Simulation summary

vdW-DF3-opt2 gives Ba4B11O20F in Cmc21 a volume of 12 Å³/atom. Experimentally, it has a volume of 12.04 Å³/atom (296 K, diffraction).
revPBE predicts that zinc-blende InP in F-43m (remark: without LO-TO splitting) has a highest zone-center phonon frequency of 278 cm-1. In the lab, InP (F-43m) shows a highest zone-centre phonon of 308.2 cm⁻¹ (zincblende, 4.2 K, quoted from earlier work).